Computed values

RbLiCdSe2 (I-4m2); r2SCAN; direction-averaged hole mass mh (harmonic mean) 0.646 m₀
Sc2NiAs (Amm2); PET-OMat-S (machine-learned potential); enthalpy of formation -0.91 eV per atom
SrRu3Ga2 (P6/mmm); HSE06; calculated electronic band gap 0.00 eV
NaAlSnPbO6 (R3); PBEsol; elastic constant C44 67.43 GPa; maximum zone-centre vibrational frequency of the computational cell 656.5 1/cm; formation energy referenced to the R3 phases of NaAlPb2O6 and NaAlSn2O6 -7.372 meV per atom; Poisson's ratio from the Hill-averaged bulk and shear moduli 0.271; longitudinal acoustic velocity (polycrystalline average) 5.801 km/s; transverse elastic wave velocity in the polycrystal 3.252 km/s
gold (Im-3m); EAM (force field); total energy with respect to the face-centered cubic phase 60.77 meV per atom
Mg6SnO8 (Fm-3m); TASK; calculated direct gap Eg,dir 6.067 eV
BaAg2SiS3Se (P1); PET-OMat-S+D3(BJ) (machine-learned potential); volume per atom 23.2 Å3/atom
Mg2Cu2Al (Immm), in the unit cell of Mg2Pd2Al; r2SCAN; mean nearest-neighbor separation 2.615 Å; average nearest-neighbor distance at the 10-coordinate Cu site 2.744 Å
alpha-PbO2-type germania, sheared by +5.4% between the [001] and [010] axes; r2SCAN; lowest Γ-point phonon frequency excluding acoustic modes (imaginary reported as negative) 182.4 1/cm
Mn3Al (Fm-3m); WC (remark: not the ground state); total magnetic moment per atom 1.50 μB per atom
TiPtNiZn (I-4m2), -0.75% [100] uniaxial strain; vdW-DF-cx; volume per atom 13.4 Å3/atom
AgBS2 (C2/c), -3% isotropic strain within the (001) plane; ωB97X; calculated electronic band gap 7.25 eV
CuZr2As3 (P-4m2); HSE06; elastic constant C33 192.7 GPa; elastic constant C44 26.38 GPa; Poisson's ratio from the Hill-averaged bulk and shear moduli 0.317; longitudinal acoustic velocity (polycrystalline average) 5.123 km/s; transverse elastic wave velocity in the polycrystal 2.652 km/s; Debye temperature from elastic constants 335.2 K
CaMn2Ge2 (Fmmm); LDA; density of electronic states g(E) within roughly 0.4 eV on either side of the Fermi level 0.771 states/eV per atom; spin polarization near EF -16.56 %; highest spin moment of any atom 3.564 μ_B; vs experimental value: CaMn2Ge2 (I4/mmm): ordered moment = 2.7 μB (for Mn, 2 K, neutron diffraction)
1T-silicon ditelluride, +1% [11-20] uniaxial strain; optB88-vdW; calculated electronic band gap 0.00 eV
Fr2Mn2BrCl5 (Amm2), +2.4% [100] uniaxial strain; PBEsol (remark: not the ground state); total magnetic moment per atom 1.00 μB per atom
cobalt monophosphide (I41md); r2SCAN (remark: without LO-TO splitting); highest phonon wavenumber at q = 0 (without LO–TO splitting) 378 1/cm
SrTa2Pt2 (I4/mmm); r2SCAN; c-axis resistivity scaling figure of merit (ρ0λ) 14.93 10⁻¹⁶ Ω m²
ZrVW2 (P4/mmm); HSE12; lowest Γ-point phonon frequency excluding acoustic modes (imaginary reported as negative) 66.29 1/cm
Ba2SrCdS4 (P2/m); MACE-MPA-0 (machine-learned potential); volume per atom 28.8 Å3/atom
PtAu3 (P4/mmm); LDA; density of electronic states g(E) within roughly 0.2 eV on either side of the Fermi level 0.405 states/eV per atom; average electron speed at the Fermi level 7.817 10⁵ m/s
W8Al3C (P422); MACE-MPA-0 (machine-learned potential); B0 326 GPa
AgAlGeS4 (I-4); LDA; volume per atom 20.5 Å3/atom
MgBe2ZnS4 (P-42m); r2SCAN; static dielectric constant ε0 7.7